1. B11 AgZr, -1.5% biaxial strain in the (100) plane, other dimensions held: PET-OMAD-S (machine-learned potential) strain energy 6.473 meV atom⁻¹, direction-averaged in-plane stress σip (positive for tension) -3.723 GPa
2. chalcopyrite AlAgSe2, -3% biaxial strain in the (110) plane: HSE06@PBE calculated smallest valence-to-conduction band gap at the same k-point 2.192 eV [experiment: unstrained AlAgSe2 (chalcopyrite, I-42d): band gap 2.55 eV]
3. HfMoTe4 [Pm], on the lattice of TiMoTe4: r2SCAN+rVV10 N(E) within ~0.4 eV of EF 0.456 states/eV per atom
4. ordered SnS0.5Se1.5 [C2, monoclinic]: PET-OMat-S (machine-learned potential) (remark: doubtful: it relaxed to a cell whose proportions differ from the given one's by over 8%) lowest optical-branch frequency at the BZ center (negative for an imaginary mode) 32.69 cm^-1
5. ordered Ta0.5Nb0.5S4 [P422, tetragonal]: DFT-PBE lowest optical-branch frequency at the BZ center (negative for an imaginary mode) 141.7 cm^-1
6. BiRuO3 [R3c]: DFT-PBE N(E) within ~0.2 eV of EF 0.695 states/eV per atom, shear modulus (VRH average) 51.89 GPa, E_Hill 138.7 GPa, C11 264.7 GPa, C12 186.5 GPa, C13 97.24 GPa
7. NbYO4 [Cmmm, orthorhombic]: DFT-r2SCAN (remark: doubtful: it includes the strain energy of another functional's geometry) E_form -3.24 eV atom⁻¹
8. ordered Mg0.5Zn0.5Se [R-3m, rhombohedral], at 1 GPa: PET-MAD-S 1.6 (machine-learned potential) lowest optical-branch frequency at the BZ center (negative for an imaginary mode) 69.51 cm^-1
9. Co4Fe3 [R-3m, rhombohedral]: DFT (LDA) cell volume per atom 9.6 A^3/atom
10. NbOS [Pmn21]: DFT-PBE N(E) within ~0.2 eV of EF 0.494 states/eV per atom
11. TiTaSiGe [Pmmm], +1% biaxial strain in the (001) plane: PET-OMat-S (machine-learned potential) cell volume per atom 16.1 A^3/atom
12. FeLiF4 [I4_1/amd, tetragonal], at 5 GPa: mBJ (remark: not the ground state) largest atomic spin magnetic moment 4.313 μ_B
13. ordered GaTe0.5Se0.5 [P3m1, trigonal], -0.8% biaxial strain in the (0001) plane: HSE06@PBE calculated smallest valence-to-conduction band gap at the same k-point 1.095 eV [experiment: GaTe0.5Se0.5 (alloy, monoclinic, C2/m): band gap 1.8 eV (nanostructure, photoluminescence)]
14. MoNb7N8 [Pmm2, orthorhombic]: DFT-PBEsol E_form -1.25 eV atom⁻¹
15. ordered Ba1.5Sr0.5ZrNbO6 [I4mm, tetragonal], +0.5% uniaxial strain along [001]: PET-OMAD-S (machine-learned potential) strain energy 0.305 meV atom⁻¹, uniaxial stress (tension positive) 1.400 GPa
16. ordered Hf0.5Zr0.5NiSn [R3m, rhombohedral]: MACE-MPA-0 (machine-learned potential) cell volume per atom 19.1 A^3/atom
17. VSe2, sheet, on the lattice of MoSe2: DFT-PBE IP 5.51 eV
18. HfTaSe4 [P2/m], +1.2% biaxial strain in the (100) plane: PBE+D3(BJ) cell volume per atom 22.8 A^3/atom
19. Hf2SnSiO8 [I-4m2]: B3LYP calculated smallest valence-to-conduction band gap at the same k-point 5.622 eV
20. DyMn2Si2 [I4/mmm]: DFT-PBEsol magnetization M 1.64 μB per atom [experiment: saturation moment per atom 1.31 μB (ThCr2Si2 type, powder, 4.2 K, at 20 kOe, Faraday method)]
21. ordered InGa0.5Al0.5S3 [P-6m2, hexagonal]: MACE-MPA-0 (machine-learned potential) shear modulus (VRH average) 30.59 GPa, E_Hill 81.63 GPa, C11 119.6 GPa, C12 80.50 GPa, C13 47.06 GPa, C33 149.8 GPa
22. CdZnSi2O6 [R3]: DFT-PBEsol shear modulus (VRH average) 62.36 GPa, E_Hill 163.0 GPa, C11 375.9 GPa, C12 138.9 GPa, C13 55.14 GPa
23. triphylite (FeLiPO4): PET-OMat-S (machine-learned potential) cell volume per atom 10.8 A^3/atom [experiment: volume 10.41 Å³/atom (diffraction)]
24. OsMnSr2O6 [I4/m, tetragonal]: PBE+U magnetization M 0.30 μB per atom
25. CrNa6As4 [P6_3mc, hexagonal]: DFT-PBE E_form -0.35 eV atom⁻¹
26. SrSnTi2O6 [P4/mmm], at 8 GPa: DFT-PBE cell volume per atom 11.8 A^3/atom
27. Sn2PbBaO6 [I4mm, tetragonal], on the lattice of BaPbTi2O6: revTPSS (remark: doubtful) reciprocal of the direction-averaged inverse hole effective mass 1.134 m0
28. ScInO3 [P3m1, trigonal], -2.4% biaxial strain in the (11-20) plane: GLLB-SC (remark: doubtful) reciprocal of the direction-averaged inverse hole effective mass 1.396 m0
29. cubic perovskite KGeI3: DFT-PBEsol compression modulus 21 GPa
30. rhombohedral GeSe: GW (G0W0 from PBE) calculated energy gap 0.55 eV [experiment: GeSe (Pnma): band gap 1.08 eV (indirect)]
31. ordered In0.75Ga0.25Te0.875S0.125 [Amm2, orthorhombic], -1% uniaxial strain along [100]: DFT-PBE cell volume per atom 31.6 A^3/atom
32. SnHfSiGeO8 [I-4m2, tetragonal]: DFT-r2SCAN calculated energy gap 3.25 eV